{"formula": "LaBN2", "sg": "Cmc2_1, No. 36", "xc": "r²SCAN", "cell volume per atom [Å^3/atom]": 13.4, "expt.": "LaBN2 (P-1): volume = 12.64 Å³/atom (diffraction)"}
{"formula": "ThTiBr4Cl4", "sg": "C2, No. 5", "xc": "r²SCAN+rVV10", "cell volume per atom [Å^3/atom]": 30.9}
{"formula": "SbOF", "sg": "P4_1, No. 76", "xc": "r²SCAN+rVV10", "cell volume per atom [Å^3/atom]": 16.8, "expt.": "SbOF (Pnma): volume = 16.62 Å³/atom (diffraction)"}
{"formula": "K2SeF6", "sg": "P-3m1, No. 164", "xc": "r²SCAN", "cell volume per atom [Å^3/atom]": 14.9}
{"formula": "LiZnI7", "sg": "P1", "xc": "r²SCAN", "cell volume per atom [Å^3/atom]": 41.6}
{"formula": "ZrSnO3", "sg": "R-3, No. 148", "xc": "r²SCAN+rVV10", "cell volume per atom [Å^3/atom]": 17.2}
{"formula": "KMg2Zn2As3", "sg": "P-4m2, No. 115", "xc": "r²SCAN", "cell volume per atom [Å^3/atom]": 23.4}
{"formula": "SbPoCl", "sg": "P6_3mc, No. 186", "xc": "HSE06+D3", "cell volume per atom [Å^3/atom]": 30.1}
{"formula": "HfGeTe2Se", "sg": "C2/m", "xc": "r²SCAN+rVV10", "cell volume per atom [Å^3/atom]": 28.9}
{"formula": "Tl3SbTe3", "sg": "R3m, No. 160", "xc": "r²SCAN+rVV10", "cell volume per atom [Å^3/atom]": 35.5}
{"formula": "CaBeI4", "sg": "Pmn2_1, No. 31", "xc": "r²SCAN+rVV10", "cell volume per atom [Å^3/atom]": 36.6}
{"formula": "Y3SbTeSe2", "sg": "P4/mmm, No. 123", "xc": "r²SCAN+rVV10", "cell volume per atom [Å^3/atom]": 30.1}